According to DFT (r2SCAN), hafnium on the ytterbium site (Hf_{Yb}) (3-fold site) in CdCu₂Yb₅ (Fmmm, orthorhombic) (sublattice concentration 1/20) has an electronic density of states near the Fermi level (within about 0.4 eV) of 0.637 states/eV per atom.
According to DFT (r2SCAN), Al₂Zn₃Ag₃ (010) (C2/m, monoclinic) (thickness t = 9.1 Å) has an electronic density of states near the Fermi level (within about 0.2 eV) of 0.335 states/eV per atom.
According to MACE-MPA-0 (machine-learned potential), silicon on the germanium site (Si_{Ge}) in Mn₂Ge (P6₃/mmc, hexagonal) (sublattice concentration 1/12) has a ΔE_sub of -0.65 eV.
According to hybrid DFT (HSE06), Ag₂Au₃ (110) (P4/m, tetragonal) (thickness t = 13.5 Å) has a calculated bandgap energy of 0.00 eV.
According to optB86b-vdW, HgAg₂GeSTe₃ (Cm, monoclinic) has a calculated occupied-unoccupied gap of 0.051 eV.
According to DFT (r2SCAN), a B atom occupying a Zn lattice site in Mg5O6Zn (R32) (1 out of 4) has a ΔE_sub of 2.06 eV.
According to MS-PBEl, Ga₂BAs₃ (100) (I4̄m2, tetragonal) (thickness t = 7.5 Å) has a conduction band minimum below the vacuum level of 4.30 eV.
According to DFT (r2SCAN), the (001) face of alpha-spodumene (AlLiSi₂O₆) (thickness t = 7.4 Å) has an ionization potential (IP) of 6.44 eV.
At the DFT (r2SCAN) level, magnesium on the molybdenum site (Mg_{Mo}) in δ1-molybdenum mononitride (sublattice concentration 1/27) (remark: doubtful) shows a ΔE_sub of -1.84 eV.
At the DFT (r2SCAN) level, GaFe₅V₄ (110) (P4/mmm, tetragonal) (thickness t = 6.0 Å) (remark: doubtful) shows a work function φ of 4.61 eV.
At the DFT (PBEsol) level, Sn₄Ag₂Au (C2/m, monoclinic) shows a formation energy of -0.09 eV per atom.
According to r2SCAN+rVV10, a neutral Te vacancy (site 3 of 3) in NbW3S5Te3 (P3m1) (36-atom cell) has an electronic density of states near the Fermi level (within about 0.4 eV) of 0.172 states/eV per atom.
According to PET-OMAD-S (machine-learned potential), W₂Nb (P2₁/m, monoclinic) has a mean atomic volume of 16.3 Å³/atom.
According to DFT (r2SCAN), half-Heusler RuHfSb (110) (thickness t = 8.8 Å) has a nearest-neighbor distance averaged over all atoms of 2.610 angstrom, a separation of the film's two opposite outermost atomic planes of 6.745 angstrom and a shortest nearest-neighbor distance of 2.556 angstrom.
At the DFT (r2SCAN) level, IrBaO₅ (P1̄, triclinic) shows an a of 4.835 angstrom, a length of lattice vector b of 5.978 angstrom and a lattice parameter c of 6.883 angstrom.
According to r2SCAN+SOC, chlorine on the sulfur site (Cl_{S}) (site 3 of 4) in HgCd₅S₄Te₂ (P1, triclinic) (sublattice concentration 1/16) (remark: doubtful: it includes the strain energy of another functional's geometry) has a ΔE_sub of 0.24 eV.
According to r2SCAN+rVV10, a freestanding sheet of Mn₂PbBr₆ has an ionization potential (IP) of 6.70 eV.
At the DFT (r2SCAN) level, Ir₂Mo (010) (Cmcm, orthorhombic) (thickness t = 14.3 Å) shows a nearest-neighbor distance averaged over all atoms of 2.704 angstrom, a separation of the film's two opposite outermost atomic planes of 12.66 angstrom and a shortest nearest-neighbor distance of 2.699 angstrom.
At the DFT (r2SCAN) level, InPt₂Np₂ (100) (P4/mbm, tetragonal) (thickness t = 7.6 Å) (remark: not the ground state) shows a net magnetization of 1.65 Bohr magnetons per atom.
At the HISS level, Sr2IrO4 (I4/mmm) shows a maximum site-projected spin moment of 0.583 μ_B. In the lab, Sr2IrO4 (tetragonal layered perovskite, I41/acd) shows an ordered moment of 0.208 μB (single crystal, for Ir, 4 K, single-crystal neutron diffraction).
According to BEEF-vdW, Rh₅NiPt₄Co₄ (Pm, monoclinic) has an electronic density of states near the Fermi level (within about 0.4 eV) of 1.376 states/eV per atom, a spin polarization near EF of -21.24 % and a maximum site-projected spin moment of 1.902 μ_B.
According to hybrid DFT (HSE06), Y4N3 (R-3m) has a calculated bandgap energy of 0.00 eV.
According to OFR2, Ta₄HfSi₃ (I4/mcm, tetragonal) has a calculated bandgap energy of 0.00 eV.
According to LDA (VWN), titanium trialuminide (I4/mmm, tetragonal) has an electronic density of states near the Fermi level (within about 0.4 eV) of 0.390 states/eV per atom.
At the AM05 level, Pt₄V (110) (I4/m, tetragonal) (thickness t = 8.7 Å) shows a work function φ of 4.76 eV.
At the PET-OMAD-S (machine-learned potential) level, a neutral selenium-on-tin antisite (Se_{Sn}) in SnLaSe (I4/mmm, tetragonal) (30-atom cell, chemical potentials of the pure elements) shows an energy of formation of -0.93 eV.
According to DFT (PBEsol), a neutral O interstitial in ScRuGa5 (P4/mmm) (28-atom cell) has an electronic density of states near the Fermi level (within about 0.4 eV) of 0.361 states/eV per atom.
At the r2SCAN+SOC level, a neutral missing palladium atom (v_{Pd}) (site 1 of 2) in Pd₅PtLa₈ (I4̄, tetragonal) (28-atom cell, chemical potentials of the pure elements) (remark: doubtful: it includes the strain energy of another functional's geometry) shows an energy of formation of 1.77 eV.
At the DFT (LDA) level, aluminum on the gallium site (Al_{Ga}) in GaSrSiH (P3m1, trigonal) (sublattice concentration 1/9) (remark: doubtful: it includes the strain energy of another functional's geometry) shows a ΔE_sub of -0.08 eV.
According to r2SCAN+SOC, the (110) surface of FrCuAs (C2/m) (11.9 Å film) (remark: doubtful: it includes the strain energy of another functional's geometry) has a surface energy per unit area of 0.59 J m⁻².
According to DFT (PBEsol), AlZnHf₄N₂ (P6̄m2, hexagonal) has a formation energy of -1.10 eV per atom.
At the hybrid DFT (HSE06) level, chalcopyrite cadmium silicon arsenide shows a calculated widest DOS gap near the Fermi level EF of 1.480 eV and a calculated occupied-unoccupied gap of 1.480 eV. As measured, it has a band gap of 1.6 eV.